* sulvanite-type copper tantalum telluride: r2SCAN+rVV10 volume 25.7 Å³ per atom
* PbGe2O6 (No. 162): r2SCAN+rVV10 magnetic moment 0.00 μB per atom
* ThTa2O4N2 (No. 12): vdW-DF3-opt2 density 9.21 g/cm³, energy above competing phases 53 meV/atom
* 10 µm of 4H-BN, doped to 1e16 cm⁻³: VASP (mBJ) breakdown voltage 5640 V, peak field at breakdown 6.96 MV/cm, electrons' drift velocity at breakdown 0.913 10⁷ cm/s
* rock-salt zirconium monoxide: GGA-PBE formation energy -2.26 eV per atom
* Ni2TaAl (Fm-3m), (111) surface, no spin: r²SCAN surface energy 2.31 J/m²
* ThB2C (R-3m): r2SCAN+rVV10 magnetic moment 0.00 μB per atom
* Y2In (No. 194), (11-20) face: GGA-PBE work function 3.36 eV
* KLi2As (No. 194): HSE theoretical least direct gap 1.01 eV
* Na3TaO4 (C2/c): r2SCAN+rVV10 formation energy -2.55 eV per atom
* CoO2 (I4/m), no spin: GGA-PBE formation energy -0.91 eV per atom
* Na3DyCl6 (No. 14): r2SCAN+rVV10 (remark: 4f moments left out) magnetic moment 0.00 μB per atom
* Nd2MgTiO6 (neodymium magnesium titanate) (No. 148), (10-14) face: r²SCAN surface energy 1.23 J/m²
* V6O2N (P-31m), (0001) surface: r²SCAN surface energy 2.24 J/m²
* SrAgSb (No. 129): r2SCAN+rVV10 magnetic moment 0.00 μB per atom
* Si: silicon with 1 B and 3 N added, and 3 Si removed, structure 5ab357: our DFT code (PBEsol) energy from the start 0.09 eV
* CsLiO (Cmce), (100) surface: DD-RSH-CAM, with the vacuum from r2SCAN+rVV10 ionisation energy by DD-RSH-CAM at the most stable face 3.24 eV, electron affinity by DD-RSH-CAM -1.96 eV
* CsCl-type LaZn (Pm-3m): r²SCAN density 6.42 g/cm³, energy above competing phases -8 meV/atom, cohesive energy 3.03 eV/atom, states at Fermi level 0.98 per eV per atom
* Ag3Sb (Pmmn): r²SCAN magnetic moment 0.00 μB per atom
* Mg2Pb (magnesium plumbide) (No. 225), (331) face: GGA-PBE surface energy 0.47 J/m²
* Hg2TiO4 (Fddd): r2SCAN+rVV10 magnetic moment 0.00 μB per atom
* LaPt6B2 (P6/mmm): r²SCAN magnetic moment 0.00 μB per atom
* Cs3As2Cl9 (No. 160): r2SCAN+rVV10 volume 29.4 Å³ per atom
* (Mg, Ag)-codoped CuScO2 (10^20.1 and 10^17.4 cm⁻³, respectively) grown at 1100 °C and a hydrogen partial pressure of 10^−0.5 bar with anion share 0.8 and copper share 1: HSE06 defect energies in mass-action equilibrium (remark: hydrogen from H2 or its compound with the anion, whichever gives it the lower chemical potential) log10 of the holes per cm³ 19.23, log10 of the solubility per cm³ 20.21, supersaturation -0.0525 eV
* MgB2C2 (No. 166): optB86b-vdW density 2.62 g/cm³
* SrCuSF (P4/nmm): r²SCAN volume 16.8 Å³ per atom; vs observed: volume 16.94 Å³/atom (diffraction)
* SnSiS3 (No. 14): r2SCAN+rVV10 magnetic moment 0.00 μB per atom
* HfNF (No. 59), (001) face: r2SCAN+D4 ionization energy 5.54 eV
* Mg2ZnO3 (No. 139): r²SCAN magnetic moment 0.00 μB per atom
* Zn2InNbO6 (R3), ion: Mn4+: a hybrid's calculation of manganese's light (HSE06 ΔSCF on r2SCAN+U's structure, scaled to measurement) energy of Mn⁴⁺'s ²E line 1.87 eV
* Nb2O4BrCl (No. 31): r2SCAN+rVV10 formation energy -2.45 eV per atom
* crystal of GeO2 with aluminum doping of 10^15.6 per cm³, thermally annealed at 700 °C following 1000 °C growth at anion share 1 under hydrogen at 10^0 bar: VASP (PBEsol with hybrid band edges) (remark: hydrogen from H2 or its compound with the anion, whichever gives it the lower chemical potential) acceptor level 0.313 eV